DFT (r2SCAN) predicts that a Ti dopant on a Nb site (next to 1 As and 5 P) in Nb2AsP in #7 (1 of 16 replaced) (remark: doubtful: it includes the strain energy of another functional's geometry) has a substitution energy E_sub of 0.10 eV.

DFT (PBEsol) gives an As dopant on an O site in rocksalt cadmium(II) oxide (1 of 16 replaced) a density of electronic states g(E) within roughly 0.4 eV on either side of the Fermi level of 0.234 states/eV per atom.

optB88-vdW predicts that a Zr dopant on a Ta site in TaRuPd2 in #123 (1 of 8 replaced) (remark: doubtful: it includes the strain energy of another functional's geometry) has a substitution energy E_sub of -0.86 eV.

DFT (PBEsol) predicts that a (110)-oriented Nb3Au2 surface in #139 (9.5 Å thick film) has a work function Φ of 4.73 eV.

rVV10 predicts that CrSeBr in P3m1 has a highest spin magnetic moment among all atomic sites of 2.967 μ_B.

DFT (PBEsol) gives CoNi7Ge4 in #6 a density of electronic states g(E) within roughly 0.4 eV on either side of the Fermi level of 0.501 states/eV per atom.

In experiments on CoPt (P4/mmm), the ordered moment is 1.7 μB (for Co, on a powder). DFT (LDA) predicts that L10 CoPt has a density of electronic states g(E) within roughly 0.4 eV on either side of the Fermi level of 1.310 states/eV per atom, a spin polarization near EF of -48.24 % and a highest spin magnetic moment among all atomic sites of 1.778 μ_B.

rev-vdW-DF2 gives a (11-20)-oriented InGaP2 surface in #156 (8.0 Å thick film) (remark: doubtful: it includes the strain energy of another functional's geometry) a surface energy γ of 0.68 J/m^2.

r²SCAN+D3(BJ) predicts that MgPd6Zn5 in #65 has a density of electronic states g(E) within roughly 0.4 eV on either side of the Fermi level of 0.246 states/eV per atom.

SevenNet-0 (machine-learned potential) predicts that Rh substituting for Si in ZrSiO4 in I41/amd (1 in 6) has a substitution energy E_sub of 8.64 eV.

r²SCAN+D3(BJ) predicts that SnTeS4 in #31 has an average volume per atom of 23.9 Å3/atom.

PBEsol+D3(BJ) gives the (100) face of AgCl (silver(I) chloride) in #136 (3.5 Å thick film) (remark: doubtful: it includes the strain energy of another functional's geometry) a surface energy γ of 0.24 J/m^2.

DFT (r2SCAN) predicts that MoFeRh14 in #123 (remark: doubtful) has a unit-cell parameter a of 5.387 Å and a c of 7.586 Å.

DFT (PBEsol) gives a (101)-oriented α″-Fe8N surface (12.4 Å thick film) a work function Φ of 4.96 eV.

DFT (r2SCAN) gives Pd substituting for Au in ZrAuCu in P-6m2 (16.7% Pd) a unit-cell parameter a of 4.457 Å, a c of 2.938 Å, an average distance from the dopant site to its 11 nearest neighbors of 2.832 Å and an atomic volume change ΔΩ/Ω0 of -0.569 %.

optPBE-vdW predicts that Mn2Al2SiGe in #74 has a magnetic moment per atom of 0.53 Bohr magnetons per atom.

DFT (r2SCAN) gives a neutral O monovacancy (site 1 of 7) in Mg3CdZn3O7 in #8 (28-atom supercell, referenced to the pure elements) a defect formation enthalpy ΔHf of 3.61 eV.

SCAN+rVV10 gives Pt3Cu4 in #12 (remark: doubtful: it includes the strain energy of another functional's geometry) a formation energy per atom of -0.15 eV per atom.

DFT (PBEsol) predicts that a neutral P monovacancy (site 2 of 6) in In7P6Sb in #160 (42-atom simulation cell) (remark: doubtful) has a total magnetization of the cell of 0.064 μ_B and a highest spin magnetic moment among all atomic sites of 0.007 μ_B.

PBEsol+DMFT predicts that Ti4NiAl7 in #71 has a maximum dynamically screened moment of a d shell in the paramagnetic state of 0.192 μ_B, a maximum equal-time d-shell moment of 1.658 μ_B and a QP mass enhancement of 1.203.

WC gives Hf4TiN4 in #87 a computed electronic band gap of 0.00 eV.

r²SCAN+rVV10 gives a nanosheet of WTe2 (tungsten telluride) in #187 (3-layer slab) (remark: doubtful) a hole effective mass mh* harmonically averaged over directions of 0.395 mₑ.

HISS+SOC predicts that a nanosheet of Pt4S3Se3Te2 in #8 (2-layer slab) (remark: doubtful: this k-mesh is coarse for a metal) has an ionization potential (IP) of 5.55 eV.

hybrid DFT (HSE06) predicts that a (100)-oriented Ga2Sn2Bi surface in #127 (8.5 Å thick film) (remark: doubtful) has a density of electronic states g(E) within roughly 0.2 eV on either side of the Fermi level of 0.323 states/eV per atom.

DFT (r2SCAN) predicts that a neutral O vacancy (next to 1 Ge, 1 Hf and 1 Si) in Hf2GeSiO8 in Cmmm (24-atom cell) has a mean outward displacement of first-shell atoms from the defect site of 0.082 Å and a largest atomic shift in the host crystal of 0.665 Å.

DFT (r2SCAN) predicts that an Y dopant on a Ba site (site 3 of 4) in Ba7In3O2 in #10 (1 of 14 replaced) has a substitution energy E_sub of -0.25 eV.

DFT (r2SCAN) gives a neutral Sn-on-Si antisite (site 5 of 5) in SnSi5C2Ge4 in P1 (24-atom cell) a density of electronic states g(E) within roughly 0.4 eV on either side of the Fermi level of 0.171 states/eV per atom.

DFT (r2SCAN) gives a Ta dopant on a Nb site in HfNbCuSi2 in #12 (1 of 6 replaced) a unit-cell parameter a of 9.669 Å, a length of lattice vector b of 3.799 Å, a c of 9.342 Å, an average distance from the dopant site to its 8 nearest neighbors of 2.768 Å and an atomic volume change ΔΩ/Ω0 of -0.167 %.

DFT (r2SCAN) gives a (100)-oriented SrMoNiP2 surface in #119 (3.9 Å thick film) an ionization potential (IP) of 4.00 eV.

DFT (r2SCAN) gives a (100)-oriented MgPt5Al2 surface in #139 (8.0 Å thick film) a density of electronic states g(E) within roughly 0.2 eV on either side of the Fermi level of 0.417 states/eV per atom.

DFT (PBEsol) predicts that a Ge dopant on an Al site (site 1 of 2) in In2GaAl3Sb6 in #25 (1 of 6 replaced) (remark: doubtful) has a substitution energy E_sub of 0.91 eV.

WC gives a Pd dopant on a Fe site in L10 NiFe in #123 (25% Pd substitution) a density of electronic states g(E) within roughly 0.4 eV on either side of the Fermi level of 0.811 states/eV per atom, a spin polarization near EF of -59.03 %, a total magnetization of the cell of 11.32 μ_B and a highest spin magnetic moment among all atomic sites of 2.838 μ_B.